Simulation summary

With AM05, we obtain for potassium niobate (P4mm) (remark: without LO-TO splitting) a top optical phonon of 611 cm⁻¹. Measurements on KNbO3 (orthorhombic perovskite, Amm2) find a highest zone-centre phonon of 601 cm⁻¹ (ceramic, Raman).